According to PBEsol, orthorhombic NiCoPAs (Pmm2, No. 25) (at p = 4 GPa) has an average volume per atom of 12.4 Å³ per atom. According to PBE, rhombohedral AlBiO3 (at p = 3 GPa) has an average volume per atom of 11.2 Å³ per atom. According to PBE, Hf5Ni9As7 (Amm2) has an average volume per atom of 14.7 Å³ per atom. According to PBE+D3(BJ), trigonal Zr2SSe3 (P-3m1, No. 164) (remark: doubtful) has an average volume per atom of 23.7 Å³ per atom. At the PBEsol level, CoCuAl2 (P4/mmm) (at 10 GPa) shows an average volume per atom of 11.4 Å³ per atom. At the MACE-MPA-0 (machine-learned potential) level, GeSc2Se2Te2 (Imm2) (at 1 GPa) shows an average volume per atom of 26.2 Å³ per atom. When unstrained AlPO4 (P3121) is measured, the volume is 12.86 Å³/atom (diffraction). According to AM05, tetragonal AlPO4 (I-4, No. 82) (uniaxially strained by +2.4% along [110]) has an average volume per atom of 15.0 Å³ per atom. According to SevenNet-l3i5 (machine-learned potential), hexagonal Al3TaHfC4 (P-6m2, No. 187) has an average volume per atom of 11.5 Å³ per atom. At the MACE-MPA-0 (machine-learned potential) level, Ti2NbTa2C5 (R3m) (-3% uniaxial strain along [0001]) shows an average volume per atom of 10.7 Å³ per atom. At the PBEsol level, Ba3ZrTi2O9 (Cmm2) (at 5 GPa) shows an average volume per atom of 13.1 Å³ per atom. At the MACE-MPA-0+D3(BJ) (machine-learned potential) level, orthorhombic GaB3N2P2 (Imm2, No. 44) ((010) in-plane biaxial strain of +1.6%) shows an average volume per atom of 14.3 Å³ per atom. At the r2SCAN level, trigonal PtK2C2 (P-3m1, No. 164) shows an average volume per atom of 23.7 Å³ per atom. According to EAM (force field), orthorhombic MoTa2 (Fmmm, No. 69) has an average volume per atom of 17.1 Å³ per atom. At the PBEsol level, tetragonal PdPtFe2 (P4/mmm, No. 123) shows an average volume per atom of 13.3 Å³ per atom. According to PBE, monoclinic Co3Ru3MoNb (Pm, No. 6) has an average volume per atom of 13.2 Å³ per atom. According to MACE-MPA-0 (machine-learned potential), orthorhombic AlGa3Sb3As (Amm2, No. 38) has an average volume per atom of 28.2 Å³ per atom.